Q: What does r²SCAN give for AgNbSe2 (space group P63/mmc)?
A: The 450 nm reflectance is 36 %, the 550 nm reflectance is 30 %, the 633 nm reflectance is 32 % and the 650 nm reflectance is 34 %.

Q: What does r²SCAN give for NbPd14Sb (space group No. 123)?
A: The calculated electronic band gap Eg with SOC included is 0.00 eV.

Task: estimate the r²SCAN result for Zr4CO (space group No. 10).
Answer: orbital-resolved DOS at EF for Zr 4d (eV⁻¹ per Zr atom) 0.88, orbital-resolved DOS at EF for C 2p (eV⁻¹ per C atom) 0.16 and orbital-resolved DOS at EF for O 2p (eV⁻¹ per O atom) 0.088

Q: What does r²SCAN give for NaBi2OsO6 (space group R3)?
A: The paramagnetic Curie temperature θp is -303 K.

Task: estimate the r2SCAN shifted to the HSE06 gap with spin–orbit coupling result for Tl2Pb2Te3 (space group No. 12).
Answer: calculated absorption onset energy minus bandgap 0.39 eV, energy at which direct absorption first reaches 10 per micrometre 1.21 eV, direct optical absorption coefficient α at λ = 589 nm 62 per μm and theoretical maximum power conversion efficiency of a 0.5 μm thick solar cell from direct absorption 9.4 %

Q: What does r²SCAN give for MgPt2Cu (space group No. 123)?
A: The 450 nm reflectance is 55 %, the 550 nm reflectance is 57 %, the 633 nm reflectance is 60 % and the 650 nm reflectance is 59 %.

Task: estimate the r²SCAN result for HfTiC (space group No. 12).
Answer: imaginary part of the interband dielectric function at 3 eV 9.6 and imaginary part of the interband dielectric function at 5 eV 9.6

In experiments on IrAsTe (pyrite-type derivative), the density is 11.19 g/cm³ (298 K, X-ray density).
Task: estimate the r²SCAN result for IrAsTe (space group No. 198).
Answer: G-modulus 102 GPa, Young modulus 251 GPa, ν 0.23, density 11 g/cm³, bulk modulus under hydrostatic loading 152 GPa and universal anisotropy index A^U 0.20

Task: estimate the r2SCAN+U result for FeVO4 (space group Cmcm).
Answer: bulk/shear modulus ratio 1.78, speed of sound (longitudinal) 6.67 km/s, vt 3.78 km/s, Debye velocity 4.20 km/s, Debye temperature θD 547 K and κ_min 1.5 W/m·K

Q: What does r2SCAN+rVV10 give for KSnVSe4 (space group No. 6)?
A: The electric field gradient Vzz at V is -9.38 ×10²¹ V/m², the asymmetry parameter of the electric field gradient at V is 0.19, the size of the V NMR quadrupolar coupling CQ is 11.8 MHz and the highest ν_NQR(V) is 2.52 MHz.

Q: What does r2SCAN+rVV10 give for Cs2AuBr4 (space group No. 123)?
A: The nearest-neighbour Au–Br distance is 2.58 Å and the nearest-neighbour Cs–Br distance is 3.64 Å.

Task: estimate the r2SCAN+rVV10 result for La5AsS4 (space group I4/mmm).
Answer: resistivity–mean free path product along the worst axis 20.7 ×10⁻¹⁶ Ω m²

Q: What does r2SCAN+U give for CaCuSi4O10 (space group P4/ncc)?
A: The size of the Cu NMR quadrupolar coupling CQ is 44.0 MHz, the highest ν_NQR(Cu) is 22.0 MHz, the electric field gradient Vzz at Si is -3.08 ×10²¹ V/m² and the asymmetry parameter of the electric field gradient at Si is 0.32.

Task: estimate the r²SCAN result for Pd4Pt5Al4 (space group No. 87).
Answer: nearest-neighbour Pt–Al distance 2.52 Å and nearest-neighbour Pd–Al distance 2.55 Å

Q: What does r²SCAN give for NaRa3PdO6 (space group No. 167)?
A: The V/N is 17 Å³ per atom.

Task: estimate the r²SCAN result for Hf2Pt3 (space group No. 139).
Answer: V/N 18 Å³ per atom

Q: What does r²SCAN give for ZnZr6N4 (space group Cmcm)?
A: The electric field gradient Vzz at Zn is 2.75 ×10²¹ V/m², the asymmetry parameter of the electric field gradient at Zn is 0.01, the size of the Zn NMR quadrupolar coupling CQ is 8.11 MHz and the highest ν_NQR(Zn) is 2.43 MHz.

Task: estimate the r²SCAN result for CrMnCo2 (space group No. 139).
Answer: V/N 12 Å³ per atom

Q: What does r²SCAN give for GdTi6Sn4 (space group R-3m)?
A: The site-resolved magnetic moment (Gd) is 7.15 Bohr magnetons and the site-resolved magnetic moment (Ti) is -0.90 Bohr magnetons.

Experiment gives RuGe (P213) a band gap of 0.15 eV (B20 cubic, ceramic, electrical resistivity).
Q: What does HSE06 give for FeSi-type RuGe?
A: The calculated Eg is 0.6 eV.

Task: estimate the r²SCAN result for La3Zn3Ga2 (space group No. 63).
Answer: V/N 24 Å³ per atom

Q: What does r2SCAN+rVV10 give for GeSi2As3 (space group No. 12)?
A: The bulk/shear modulus ratio is 1.40, the speed of sound (longitudinal) is 3.90 km/s, the vt is 2.36 km/s, the Debye velocity is 2.61 km/s, the Debye temperature θD is 273 K and the κ_min is 0.59 W/m·K.

Q: What does r²SCAN give for VW2Mo (space group No. 216)?
A: The plasma frequency is 6.99 eV, the Fermi velocity vF (rms) is 8.23 ×10⁵ m/s and the bulk resistivity × electron mean free path is 8.91 ×10⁻¹⁶ Ω m².

Q: What does r2SCAN+rVV10 shifted to the HSE06 gap give for FrGdZnTe3 (space group No. 63)?
A: The calculated absorption onset energy minus bandgap is 0.18 eV, the energy at which direct absorption first reaches 10 per micrometre is 2.74 eV, the direct optical absorption coefficient α at λ = 589 nm is 0.00 per μm and the theoretical maximum power conversion efficiency of a 0.5 μm thick solar cell from direct absorption is 15.2 %.